At the PBEsol+D3 level, Mg$_{2}$Al (P6$_{3}$/mmc) shows a ΔE$_{f}$ of 0.01 eV atom⁻¹.

According to DFT-HSE06, SrCaPd$_{2}$Zn (Imm2) has a mean atomic volume of 23.1 Å³/atom.

According to DFT-PBEsol, Ba$_{2}$Au$_{4}$ZnGaIn$_{2}$ (C222) (-1% biaxial strain in the (001) plane) (remark: without LO-TO splitting) has an ω$_{max}$(Γ) of 159 cm^-1.

At the DFT-r2SCAN level, HgTl$_{2}$PbCl$_{4}$ (C2/m) shows a ΔE$_{f}$ of -1.09 eV atom⁻¹.

At the PET-MAD-S 1.6 (machine-learned potential) level, Mg$_{3}$Cu$_{2}$In (P4/mmm) (+1.5% biaxial strain in the (001) plane) shows a lowest ω$_{opt}$(Γ) (< 0 if imaginary) of 72.21 cm^-1.

At the DFT-HSE06 level, Mo$_{2}$PtNi (P4/mmm) (remark: doubtful) shows a N(E) within ~0.2 eV of E$_{F}$ of 0.604 states/eV per atom and a mean magnitude of the group velocity on the Fermi surface of 3.787 10⁵ m/s.

According to BLYP, BaAuCu (P$\bar{6}$m2) (remark: without LO-TO splitting) has an ω$_{max}$(Γ) of 130 cm^-1.

According to PET-OMat-S (machine-learned potential), Pd2Au (Immm) has a mean atomic volume of 16.1 Å³/atom.

When unstrained BaMnGe (P4/nmm) is measured, the ordered moment is 3.7 μB (for Mn, by neutron diffraction). At the WC level, BaMnGe (P4/nmm) (-3% biaxial strain in the (100) plane) shows a N(E) within ~0.2 eV of E$_{F}$ of 1.018 states/eV per atom, an electron spin polarization in an energy window around E$_{F}$ of -36.92 % and a maximum local spin moment of 3.370 μ_B.

At the PET-OMAD-S (machine-learned potential) level, Ag2CdGeTe2Se2 (C2) (-1.5% biaxial strain in the (100) plane) shows a strain energy of 1.725 meV/atom and a mean in-plane stress (negative in compression) of -0.648 GPa.

At the MACE-MPA-0 (machine-learned potential) level, NiAgCu$_{2}$ (P4mm) shows a shear modulus (VRH average) of 45.46 GPa, a modulus of elasticity (Hill average) of 121.6 GPa, a C11 of 194.3 GPa, a C12 of 66.38 GPa, a C13 of 113.8 GPa and a C33 of 147.4 GPa.

According to DFT-HSE06, MoPt$_{3}$Al$_{2}$ (P4/mmm) has a N(E) within ~0.2 eV of E$_{F}$ of 0.365 states/eV per atom, a shear modulus (VRH average) of 97.29 GPa, a modulus of elasticity (Hill average) of 257.0 GPa, a C11 of 440.4 GPa, a C12 of 82.36 GPa and a C13 of 193.7 GPa.

At the DFT (LDA) level, Cu$_{2}$TeCl$_{6}$ (R$\bar{3}$) shows a calculated E$_{g}$^dir of 1.625 eV.

According to optB88-vdW, NaAuTe (F$\bar{4}$3m) has a shear modulus (VRH average) of 19.99 GPa, a modulus of elasticity (Hill average) of 53.02 GPa, a C11 of 68.66 GPa, a C12 of 41.94 GPa, a C44 of 26.19 GPa and a Voigt-Reuss-Hill Poisson ratio ν$_{VRH}$ of 0.326.

At the DFT-PBEsol level, SnGe4C (I-4m2) (at 3 GPa) (remark: without LO-TO splitting) shows an ω$_{max}$(Γ) of 479 cm^-1.

According to r2SCAN+rVV10, Sn$_{2}$CuO$_{2}$Cl$_{2}$ (C2/m) has a ⟨d$_{NN}$⟩ (Cu site, 2-fold coordination) of 1.918 Å.

According to WC, Re3N (P-6m2) has a N(E) within ~0.2 eV of E$_{F}$ of 0.433 states/eV per atom and a mean magnitude of the group velocity on the Fermi surface of 6.191 10⁵ m/s.

According to PET-OMat-S (machine-learned potential), NbV3CN3 (P3m1) has a C44 of 178.4 GPa, a Voigt-Reuss-Hill Poisson ratio ν$_{VRH}$ of 0.225, a longitudinal sound velocity v$_{l}$ (polycrystalline) of 9.646 km/s, a polycrystalline transverse sound velocity of 5.743 km/s and a Θ$_{D}$ (elastic) of 896.4 K.

According to DFT (LDA), Al4N3P (P3m1) (on the lattice of Ga4N3P) has a N(E) within ~0.2 eV of E$_{F}$ of 0.054 states/eV per atom.

At the DFT-HSE06 level, BeCd$_{3}$S$_{4}$ (I$\bar{4}$2m) shows a calculated E$_{g}$^dir of 2.737 eV.

At the DFT-PBEsol level, La$_{2}$Ir$_{3}$Ga (R$\bar{3}$m) shows a lowest ω$_{opt}$(Γ) (< 0 if imaginary) of 64.21 cm^-1, a ρ$_{ph}$(300 K) in the ab plane of 34.96 μΩ-cm, an e-ph resistivity at 300 K (I ∥ c) of 34.07 μΩ-cm, a dimensionless electron–phonon coupling λ$_{el}$-ph of 0.364 and an electron mean free path at 300 K of 5.694 nm.

At the DFT (LDA) level, Cs$_{2}$NaHgF$_{6}$ (Fm$\bar{3}$m) (at 4 GPa) shows a mean atomic volume of 15.7 Å³/atom.

When MnFe2Sn (P63/mmc) is measured, the saturation moment per atom is 1.468 μB (polycrystal, 10 K). At the PBEsol+SOC level, MnFe$_{2}$Sn (Fm$\bar{3}$m) (remark: not the ground state) shows a total magnetic moment per atom of 0.76 μB/atom.

According to DFT-r2SCAN, CdHgZn$_{2}$S$_{4}$ (I$\bar{4}$2m) has an ε$_{s}$ of 11.2.

According to DFT-PBEsol, KSnP (R3m) has a ΔE$_{f}$ of -0.37 eV atom⁻¹.

As measured, InAsO4 (phase not stated) has a formation enthalpy of -233.8 kcal/mol (298 K). At the DFT-HSE06 level, InAsO$_{4}$ (indium(III) arsenate) (I4$_{1}$/amd) (remark: doubtful: it includes the strain energy of another functional's geometry) shows a ΔE$_{f}$ of -1.41 eV atom⁻¹.

According to DFT (LDA), Ni5Al3 (Cmmm) (+1% biaxial strain in the (100) plane) has a mean atomic volume of 11.1 Å³/atom.

At the vdW-DF3-opt1 level, Hf$_{2}$CCd (R3m) shows a ΔE$_{f}$ of -0.61 eV atom⁻¹.

At the PET-OMAD-S (machine-learned potential) level, Ta$_{3}$Te (Pm$\bar{3}$n) shows a mean atomic volume of 18.0 Å³/atom.

According to MACE-MPA-0 (machine-learned potential), W$_{3}$MoRu$_{2}$ (P4/mmm) has a mean atomic volume of 15.3 Å³/atom.

According to PET-OMat-S (machine-learned potential), Mo6Ge2P (P-62m) has a shear modulus (VRH average) of 85.05 GPa, a modulus of elasticity (Hill average) of 226.3 GPa, a C11 of 322.3 GPa, a C12 of 199.4 GPa, a C13 of 157.0 GPa and a C33 of 331.0 GPa.

At the DFT-r2SCAN level, Na$_{2}$YSbTe$_{4}$ (P2/m) shows an ε$_{s}$ of 36.6.